Crystal	Space group	System	Theory	Volume [Å³ per atom]	observed
IrMoO$_{5}$ (iridium molybdenum oxide)	Amm2	+1.2% isotropic strain within the (001) plane	MACE-MPA-0 (machine-learned potential)	14	-
fcc Rh	-	at 9 GPa	MEAM (force field)	13	Rh (Fm-3m) at ambient pressure: volume 13.75 Å³/atom (diffraction)